Computed values

* MoO3 (P6322): HSE computed band gap 2.47 eV; vs experiment: MoO3 (Pnma): band gap 2.8 eV (powder, diffuse reflectance)
* InGa2F9 (P321): r²SCAN volume 12.7 Å³/atom
* Sr2Ti6O13 (C2/m): r2SCAN+U net magnetic moment 0.00 μB/atom
* KSb5S8 (Pc): HSE computed least direct gap 2.22 eV; vs experiment: optical gap 1.82 eV (crystalline)
* MgZn7Ge4O16 (P2): r²SCAN bulk modulus 185 GPa
* PbO (Pbcm): HSE computed least direct gap 3.62 eV, computed band gap with spin-orbit coupling 3.08 eV, density 8.51 g/cm³, energy above competing phases 19 meV/atom; vs experiment: band gap 2.7 eV (at an unstated temperature), density 9.642 g/cm³ (massicot, X-ray density); PbO (P4/nmm): smallest direct gap 2.84 eV (300 K, optical absorption)
* NaLiTlMgSbSe4 (P6_3mc): r²SCAN volume 25.4 Å³/atom
* Al3BC (Ibca): r²SCAN volume 12.1 Å³/atom